Within PET-OMat-S+D3(BJ) (machine-learned potential), Ti4N4Cl3Br in Fmm2 is found to have a bulk modulus of 48 GPa. PtPdGeSi in Pm, No. 6 was studied in PET-OMat-S (machine-learned potential), where its bulk modulus equals 140 GPa. YLu3O6 in R3 was studied in PBEsol, where its bulk modulus equals 158 GPa. Ti4AlSi3 in I4/mmm, No. 139 was studied in MACE-MPA-0 (machine-learned potential), where its bulk modulus equals 149 GPa. ordered Zr0.4Ti0.6N in C2/m, No. 12 was studied in PET-MAD-S 1.6 (machine-learned potential), where its bulk modulus equals 234 GPa. ordered AlAs0.5Sb0.5 in R3m, No. 160 was studied in PET-OMat-S+D3(BJ) (machine-learned potential), where its bulk modulus equals 61 GPa. In the lab, SrSe (Fm-3m) shows a bulk modulus of 45 GPa (powder, high-pressure X-ray diffraction). Within PBE, rock-salt SrSe in Fm-3m is found to have a bulk modulus of 41 GPa. Within PET-MAD-S 1.6 (machine-learned potential), TaNb3Ge2Se2 in C2, No. 5 is found to have a bulk modulus of 158 GPa. ZrVS8 in P422, No. 89 was studied in SevenNet-l3i5 (machine-learned potential), where its bulk modulus equals 52 GPa. Co3RuSi8 in Pm-3m, No. 221 was studied in LDA, where its bulk modulus equals 201 GPa. TaNbP2O10 in P4mm, No. 99 was studied in SevenNet-l3i5+D3(BJ) (machine-learned potential), where its bulk modulus equals 119 GPa. Within PET-OMat-S (machine-learned potential), PdPtSi in Pm, No. 6 is found to have a bulk modulus of 186 GPa. In2GaAl3P6 in Cm, No. 8 was studied in PBEsol, where its bulk modulus equals 79 GPa. Zr2VW3Si3 in Amm2, No. 38 was studied in PET-OMat-S (machine-learned potential), where its bulk modulus equals 195 GPa. Within MACE-MPA-0 (machine-learned potential), Co3Ag3Cu3InPd2 in P3m1, No. 156 is found to have a bulk modulus of 97 GPa. LiPdAgIn in F-43m, No. 216 was studied in MACE-MPA-0 (machine-learned potential), where its bulk modulus equals 77 GPa. Within PET-OMAD-S+D3(BJ) (machine-learned potential), Cd2Zn2SeTe3 in Pmm2, No. 25 is found to have a bulk modulus of 52 GPa. Within PBEsol, Ag2TlInI4 in I422, No. 97 is found to have a bulk modulus of 24 GPa. Within PBEsol, SnGeSi4 in Imm2, No. 44 is found to have a bulk modulus of 78 GPa. Within r2SCAN+D4, ordered Na0.25Li0.75H in Pm-3m, No. 221 is found to have a bulk modulus of 32 GPa. Sc2AlInO6 in R3, No. 146 was studied in MACE-MPA-0 (machine-learned potential), where its bulk modulus equals 174 GPa. ordered InSb0.75As0.25 in P-43m, No. 215 was studied in PBE, where its bulk modulus equals 39 GPa. MnCoPdNi in Pmmm, No. 47 was studied in SevenNet-l3i5 (machine-learned potential), where its bulk modulus equals 139 GPa. Within PBEsol, MgHfB4 in Pmmm, No. 47 is found to have a bulk modulus of 207 GPa. Within MACE-MPA-0 (machine-learned potential), Mg2CdPr in Fm-3m, No. 225 is found to have a bulk modulus of 42 GPa. Within SevenNet-l3i5 (machine-learned potential), AuCuIn in Cmcm, No. 63 is found to have a bulk modulus of 97 GPa. Within PBEsol, MgHg2ZnS4 in Pmm2 is found to have a bulk modulus of 64 GPa. Within MACE-MPA-0+D3(BJ) (machine-learned potential), YOI in P4/nmm is found to have a bulk modulus of 31 GPa. Within MACE-MPA-0 (machine-learned potential), Mg2CdCu3O6 in Cm, No. 8 is found to have a bulk modulus of 106 GPa. RhCuAl4 in I422, No. 97 was studied in PBE, where its bulk modulus equals 116 GPa. Within PBE, Zn2SnGeN4 in Pc, No. 7 is found to have a bulk modulus of 144 GPa. Within MACE-MPA-0 (machine-learned potential), Co4CuSi7 in P-43m, No. 215 is found to have a bulk modulus of 173 GPa.